Computed values

GGA-PBE gives SnGe2C (No. 160) a DOS within ~0.4 eV of EF of 0.076 states/eV per atom. r²SCAN+rVV10 predicts that TiMoS2Se2 (No. 156) has a DOS within ~0.4 eV of EF of 0.272 states/eV per atom. GGA-PBEsol gives Mn substituting for Ru (site 3 of 5) in Ta6NbRu5Cu2 (Pm) (1 in 10) a DOS within ~0.4 eV of EF of 0.645 states/eV per atom. GGA-PBEsol gives ordered MoSe0.5Te1.5 (No. 6) a DOS within ~0.4 eV of EF of 0.374 states/eV per atom. AM05 predicts that a zinc substitutional on aluminum in Al2Cu (No. 164) (Zn doping level: 25%) has a DOS within ~0.4 eV of EF of 0.314 states/eV per atom. rev-vdW-DF2 predicts that Si2GeC (No. 156) has a DOS within ~0.4 eV of EF of 0.214 states/eV per atom. GGA-PBEsol gives a germanium substitutional on silicon (4-fold site) in CoNiSi4 (No. 166) (Ge doping level: 25%) a DOS within ~0.4 eV of EF of 0.223 states/eV per atom. GGA-PBE gives ordered Hf0.5Zr0.5As (No. 187) a DOS within ~0.4 eV of EF of 0.336 states/eV per atom. GGA-PBE gives a neutral tungsten vacancy defect (site 3 of 3) in NbW3S4Se4 (No. 156) (36-atom host supercell) a DOS within ~0.4 eV of EF of 0.401 states/eV per atom. GGA-PBE predicts that BaMg2Tl (No. 225) has a DOS within ~0.4 eV of EF of 0.422 states/eV per atom. LDA predicts that a neutral vanadium-on-molybdenum antisite defect in MoVS2Te2 (No. 156) (24-atom host supercell) has a DOS within ~0.4 eV of EF of 0.556 states/eV per atom, a spin polarisation near the Fermi level of -13.65 %, a total spin magnetic moment of the cell of 2.957 μ_B and a highest spin moment of any atom of 0.595 μ_B. GGA-PBEsol gives a neutral Mg interstitial in CaMg14Nb (P-6m2) (48-atom cell) a DOS within ~0.4 eV of EF of 0.574 states/eV per atom. optB88-vdW gives a tantalum substitutional on niobium in NbWS2Se2 (No. 187) (1 in every 4 substituted) (remark: doubtful) a DOS within ~0.4 eV of EF of 0.390 states/eV per atom. GGA-PBEsol predicts that TiIrO4 (No. 65) has a DOS within ~0.4 eV of EF of 0.367 states/eV per atom. GGA-PBEsol gives a neutral Ga vacancy (4-fold site) in Ga2NAs (P3m1) (36-atom cell) a DOS within ~0.4 eV of EF of 0.151 states/eV per atom. RPBE predicts that an arsenic substitutional on sulfur (site 3 of 3) in ordered Hf0.5Zr0.5S1.5Te0.5 (No. 156) (As doping level: 16.7%) has a DOS within ~0.4 eV of EF of 0.323 states/eV per atom. GFN1-xTB (tight binding) gives an aluminum substitutional on silicon (site 4 of 5) in ordered Sn0.25Si1.25Ge0.5C (No. 156) (1 in every 15 substituted) a DOS within ~0.4 eV of EF of 0.113 states/eV per atom. GGA-PBE predicts that LaRuSi (No. 129) has a DOS within ~0.4 eV of EF of 0.697 states/eV per atom. GGA-PBEsol gives Al substituting for Ni in YNi2Si2 (I4/mmm) (1 in 10) a DOS within ~0.4 eV of EF of 0.527 states/eV per atom. GGA-PBE gives Sn2Si3Ge3C2 (P3m1) a DOS within ~0.4 eV of EF of 0.194 states/eV per atom. GGA-PBE predicts that ordered Ni2Zn0.5Cd0.5O4 (No. 82) has a DOS within ~0.4 eV of EF of 0.303 states/eV per atom, a spin polarisation near the Fermi level of 85.86 % and a highest spin moment of any atom of 0.771 μ_B. GGA-PBEsol predicts that ordered Zr0.75Ti0.25PtSi (No. 6) (remark: doubtful: the average over energy may be far from the value at the Fermi level itself, and can even change the other way) has a DOS within ~0.4 eV of EF of 0.335 states/eV per atom. LDA predicts that a neutral titanium vacancy defect in Ti2CN (No. 166) (biaxial ε∥ = +1.5% in (0001) ({111} in cubic indices), 28 atoms/cell) has a DOS within ~0.4 eV of EF of 0.220 states/eV per atom. GGA-PBE gives fcc nickel a DOS within ~0.4 eV of EF of 1.474 states/eV per atom, a spin polarisation near the Fermi level of -67.75 % and a highest spin moment of any atom of 0.648 μ_B. In the lab, it shows an ordered moment of 0.62 μB (for Ni, neutron scattering). SCAN predicts that titanium diantimonide (No. 140) has a DOS within ~0.4 eV of EF of 0.384 states/eV per atom. PBEsol+SOC gives B1 niobium monocarbide a DOS within ~0.4 eV of EF of 0.369 states/eV per atom. GGA-PBEsol gives TaW2N3 (No. 187) a DOS within ~0.4 eV of EF of 0.460 states/eV per atom. GGA-PBEsol gives a neutral Ru-on-Si antisite in Ru2HgSi (P4/mmm) (32-atom cell) (remark: doubtful) a DOS within ~0.4 eV of EF of 0.992 states/eV per atom. r²SCAN predicts that a chlorine substitutional on oxygen (next to 6 Mg) in LiMg6MnO8 (No. 123) (1 in every 16 substituted) has a DOS within ~0.4 eV of EF of 0.067 states/eV per atom, a spin polarisation near the Fermi level of 100 %, a total spin magnetic moment of the cell of 9 μ_B and a highest spin moment of any atom of 3.760 μ_B. r²SCAN predicts that a neutral Al vacancy (site 3 of 5) in TiCuAl4 (Cmmm) (24-atom cell) has a DOS within ~0.4 eV of EF of 0.381 states/eV per atom. GGA-PBE gives neutral interstitial platinum in PtCuAl4 (No. 123) (24-atom host supercell) a DOS within ~0.4 eV of EF of 0.330 states/eV per atom. LDA predicts that a neutral molybdenum vacancy defect in A15 trimolybdenum silicide (No. 223) (32-atom host supercell) has a DOS within ~0.4 eV of EF of 0.529 states/eV per atom.